DFT results

[optPBE-vdW] Nb3Ru in Immm: N(E) within ~0.2 eV of EF = 0.637 states/eV per atom, ⟨vF⟩ = 5.259 10⁵ m/s
[DFT (r2SCAN)] (010) SnCdAsSb surface in Cc, #9, t_film = 4.5 Å: surface energy σ = 0.42 J/m²
[r2SCAN+SOC] ZnAuPd2 in P4/mmm, #123, Hg(Au), substitution level 1/8: ΔE_sub = -0.32 eV
[DFT-PBEsol] In2BP3 in I-4m2, #119 (remark: without LO-TO splitting): highest Γ-point phonon frequency = 605 cm⁻¹
[optB88-vdW] Pt3NiCuAl7 in Amm2, neutral Al vacancy (site 4 of 5), 24-atom cell: N(E) within ~0.4 eV of EF = 0.427 states/eV per atom
[DFT (r2SCAN)] V3Ba2O9 in P21, #4, Mo(V) (site 2 of 3), substitution level 1/6: a = 8.634 Å, unit cell dimension b = 5.802 Å, cell parameter along the c axis = 9.519 Å, mean dopant-site bond length (CN = 4) = 1.767 Å, lattice volume change on a per-atom basis = 2.807 %
[DFT (r2SCAN)] Al2BiLaO6 in Imm2, #44, P(O) (site 2 of 3), 2.78% P doping: net spin magnetization integrated over the cell = 1 Bohr magnetons, largest local spin magnetic moment μ_spin = 0.260 Bohr magnetons
[DFT-PBEsol] Zn4RhIrSi2, thin (11-20)-oriented layer, thickness ≈ 8 Å, Ru substituted for the outermost Ir: WF = 4.82 eV
[hybrid DFT (HSE06)] GeTe2 in C2/c, (001) surface, 11.5 Å film (remark: doubtful: this k-mesh is coarse for a metal): valence band maximum below the vacuum level = 5.83 eV
[rVV10] Pt5S4Se3Te3 in P3m1, #156, Te(i)×, cell size N_atoms = 45: N(E) within ~0.4 eV of EF = 0.326 states/eV per atom
[r2SCAN-L] half-Heusler TiIrAs in F-43m: heat of formation = -0.86 eV per atom
[hybrid DFT (HSE06)] ZrTiAg, (100) film, about 9 Å thick, with Hg for the outermost Ag: theoretical band gap = 0.00 eV
[vdW-DF3-opt1] (100) CuCo2Ti2 surface in P4/mbm, #127, t_film = 13.3 Å: N(E) within ~0.2 eV of EF = 0.888 states/eV per atom
[r2SCAN+rVV10] ZnMg5O6 in R32, #155, P(O) (site 1 of 3), substitution level 1/24: net spin magnetization integrated over the cell = 1 Bohr magnetons, largest local spin magnetic moment μ_spin = 0.422 Bohr magnetons
[DFT (r2SCAN)] Sc5S6 in C2/m, #12, In(Sc) (site 3 of 3), substitution level 1/15: a = 6.407 Å, unit cell dimension b = 11.06 Å, cell parameter along the c axis = 6.448 Å, mean dopant-site bond length (CN = 6) = 2.712 Å, lattice volume change on a per-atom basis = 2.936 %
[r2SCAN+SOC] GaPtLa2 in P21/m, #11: N(E) within ~0.2 eV of EF = 0.800 states/eV per atom
[DFT-PBEsol] CoLa2Ba2Te2O12 in R-3, #148: magnetic moment = 0.16 μ_B/atom [experiment: saturation moment per atom 0.1105 μB (powder, in a saturating field, 1.3 K, pulsed-field magnetisation)]
[DFT (r2SCAN)] La4SiAs2Se in P2/m, Sb substituting for Si, 1 in 4: ΔE_sub = -1.73 eV
[MACE-MPA-0 (machine-learned potential)] Nb2Ta6Ti in P-3m1, #164: lowest zone-center optical phonon frequency (negative if imaginary) = 46.85 cm⁻¹
[DFT (r2SCAN)] AlNi6Ti in P4/mmm, #123: atomic volume = 11.1 Å3/atom
[rVV10] Hf2TaS4Se2 in P-3m1, As substituting for S (site 2 of 2), 1 in 16 (remark: doubtful): ΔE_sub = 2.56 eV
[DFT-PBEsol] Co2La in Fd-3m, #227, Fe(Co), substitution level 1/16: a = 7.162 Å, mean dopant-site bond length (CN = 6) = 2.480 Å, lattice volume change on a per-atom basis = 0.685 %
[DFT (r2SCAN)] V2SiO5 in I41/amd, #141, Zr(V), substitution level 1/8: net spin magnetization integrated over the cell = 15 Bohr magnetons, largest local spin magnetic moment μ_spin = 1.819 Bohr magnetons
[DFT (r2SCAN)] GaSc3 in Pm-3m, #221, V(Ga)×, cell size N_atoms = 32: mean radial displacement of the defect's first coordination shell (positive outward) = 0.064 Å, largest displacement of a host atom = 0.064 Å
[DFT-PBEsol] (0001) CaKBr3 surface in R-3, #148, t_film = 14.3 Å: theoretical band gap = 4.40 eV
[DFT-PBEsol] CdCu2GeTe4 in I-42m, #121, Ti(Cd), substitution level 1/5 (remark: doubtful): net spin magnetization integrated over the cell = 0.500 Bohr magnetons, largest local spin magnetic moment μ_spin = 0.417 Bohr magnetons
[hybrid DFT (HSE06)] ZrTiSi in I4/mmm, (001) surface, 22.0 Å film: theoretical band gap = 0.00 eV
[WC] TaCs2Br2I4 in C2/m, #12, Ba(Cs), substitution level 1/8: N(E) within ~0.4 eV of EF = 0.777 states/eV per atom
[DFT (r2SCAN)] AuSr2N in R-3m, #166: atomic volume = 24.2 Å3/atom [experiment: AuSr2N (Cmcm): volume 23.61 Å³/atom (diffraction)]
[DFT (r2SCAN)] PtSnVSe6 in Cm, #8, ultrathin sheet, N = 2 layers (remark: doubtful): electron affinity (EA) = 5.68 eV
[DFT (r2SCAN)] MoBaF6, thin (11-20)-oriented layer, ca. 11 Å thick, in the ordered crystal's own setting, outermost F sites occupied by Cl: electron affinity (EA) = 6.42 eV
[rVV10] InHgCl in I4/mmm, #139: N(E) within ~0.4 eV of EF = 0.084 states/eV per atom